1. K₄Cl₃Br (R3̄m): GGA-PBEsol low-frequency dielectric constant 5.3
2. CdI2-type titanium ditelluride: LAK density of states within about 0.2 eV of the Fermi energy 0.385 states/eV per atom, Fermi velocity averaged over the Fermi surface 4.474 10⁵ m/s
3. CdZnSe2 (R3m), +2% biaxial strain in the (0001) plane, other dimensions held: HSE06@PBE calculated lowest direct bandgap 1.606 eV; vs measured: unstrained CdZnSe2 (alloy, F-43m): band gap = 2.1 eV (experimental value quoted from Adachi's 2009 compilation)
4. In5As3Sb2 (I-4m2): MACE-MPA-0 (machine-learned potential) incompressibility 46 GPa